## α-niobium hemicarbide (Pnma), N_C center, 1 out of 8
r2SCAN meta-GGA results
substitution energy: -1.35 eV

## silicon(IV) oxide (110) (I-4), 6.3-Å-thick slab
DFT (PBE) results
IP: 8.13 eV
lab value: SiO2 (amorphous): ionisation energy = 9.4 eV

## TiSSe, Sb_S center in a sheet, 1 out of 12
DFT (PBEsol) results
cell parameter a: 3.407 Å
distance between the outermost atomic planes: 3.501 Å
average distance from the dopant site to its 3 nearest neighbors: 2.819 Å
relative change in area per atom: -0.371 %

## HfSn2S6 (R-3), 2D form, 1L nanosheet
DFT (PBE) results
electron affinity χ: 5.85 eV

## Ag2F (P-3m1), (11-20) surface, 7.2 Å film
PBE+D4 results
E_surf: 0.96 J/m2

## Cr2I3Br3, 2D form
HSE06 hybrid DFT results
remark: doubtful
IP: 7.02 eV

## NiPb3P4 (I-42m)
r2SCAN meta-GGA results
density of states N(E) averaged over approximately E_F ± 0.2 eV: 0.254 states/eV per atom

## Fe3C (Pnma), B substituting for C, 25% B
DFT (PBEsol) results
cell parameter a: 5.010 Å
b-axis length: 6.621 Å
c: 4.377 Å
average distance from the dopant site to its 6 nearest neighbors: 2.025 Å
relative change in volume per atom: 0.821 %

## Sr5CdO6 (Pmmm)
SevenNet-l3i5 (machine-learned potential) results
formation energy: -2.44 eV/atom

## Na2Cd3Se4 (P-43m)
DFT (PBEsol) results
volume per atom: 27.8 A^3/atom

## InGaSSe, 2D form
optB86b-vdW results
remark: doubtful
IP: 5.97 eV

## Mg3Cd2Zn3Se8 (Cmm2), neutral Mg vacancy (site 2 of 2), 32-atom cell
DFT (PBEsol) results
mean radial displacement of the defect's first coordination shell (positive outward): -0.152 Å
maximum change in position of a host atom: 0.164 Å

## argentous oxide (P42/nnm), N_O center, 25% N doping, -0.8% biaxial strain in the (001) plane
SCAN results
calculated largest gap near E_F: 0.452 eV
calculated highest occupied to lowest unoccupied eigenvalue gap: 0.000 eV
lab value: undoped Ag2O (Pn-3m): band gap = 1.2 eV (300 K)

## rutile-type iridium(IV) oxide, Ta_Ir center, 1 out of 8
r2SCAN meta-GGA results
density of states N(E) averaged over approximately E_F ± 0.4 eV: 0.397 states/eV per atom

## Li2ClF (P4/mmm), (110) surface, 21.2 Å film
HSE06+D3(BJ) results
IP: 8.56 eV

## Cd3S2Se (Cm), Te substituting for Se (site 1 of 2), 1 in 6
PBEsol0 results
calculated largest gap near E_F: 2.517 eV
calculated highest occupied to lowest unoccupied eigenvalue gap: 2.517 eV

## TiTaRu2 (110) (P4/mmm), 6.5-Å-thick slab
PET-MAD-S 1.6 (machine-learned potential) results
E_surf: 2.54 J/m2

## TiTaNi4 (F-43m)
DFT (PBE) results
cell parameter a: 6.737 Å

## SnSiO4 (C2221), neutral Si vacancy, 24-atom cell
DFT (PBE) results
mean radial displacement of the defect's first coordination shell (positive outward): -0.270 Å
maximum change in position of a host atom: 0.767 Å

## Cd5STe4 (R3m), (11-20) surface, 6.9 Å film
DFT (PBE) results
E_surf: 0.21 J/m2

## B2 potassium bromide
DFT (PBE) results
volume per atom: 32.9 A^3/atom
lab value: KBr (Fm-3m): volume = 35.69 Å³/atom (diffraction)

## Nb2S3Se (P3m1), Br_Se center, 1 out of 4
PBE+D3(BJ) results
substitution energy: -0.73 eV

## BiSbTeSe2, 2D form
PET-OMAD-S (machine-learned potential) results
ΔE_mix vs. isostructural 2D BiSbTe3 and 2D BiSbSe3: 20.45 meV per atom

## cesium monoxide (11-20) (R-3m), 8.5-Å-thick slab
AM05 results
IP: 1.37 eV

## Mg2AgSn2 (001) (I41/amd), 10.5-Å-thick slab
DFT (PBEsol) results
density of states N(E) averaged over approximately E_F ± 0.2 eV: 0.397 states/eV per atom

## AlCl3 (C2/m), sheet, 3 layers
PBE+D3(BJ) results
IP: 7.78 eV

## NaAuSe (P63/mmc)
HSE06 hybrid DFT results
calculated energy band gap: 0.00 eV

## In3GaSe4 (P3m1), Sn_Ga center, 1 out of 4
PBE+D3(BJ) results
cell parameter a: 4.002 Å
c: 16.65 Å
average distance from the dopant site to its 4 nearest neighbors: 2.765 Å
relative change in volume per atom: 1.735 %

## MgHgI4 (P21/m), sheet, 2 layers
DFT-LDA results
average electron effective mass: 0.37 m₀

## Al5PAs3Sb (R3m), neutral Sb_As center (site 2 of 3), calculated in a cell of 70 atoms
DFT (PBEsol) results
mean radial displacement of the defect's first coordination shell (positive outward): 0.143 Å
maximum change in position of a host atom: 0.150 Å

## Mg2Pb2SSe3 (P1), neutral Se-on-S antisite (next to 2 Mg and 4 Pb), 32-atom cell
DFT (PBEsol) results
calculated largest gap near E_F: 0.586 eV
calculated highest occupied to lowest unoccupied eigenvalue gap: 0.586 eV

## SiGe (P1), neutral V_Si center (site 3 of 6), 24-site supercell, μ_Si at the Si-rich limit
DFT-LDA results
remark: doubtful: it includes the strain energy of another functional's geometry
formation enthalpy: 2.86 eV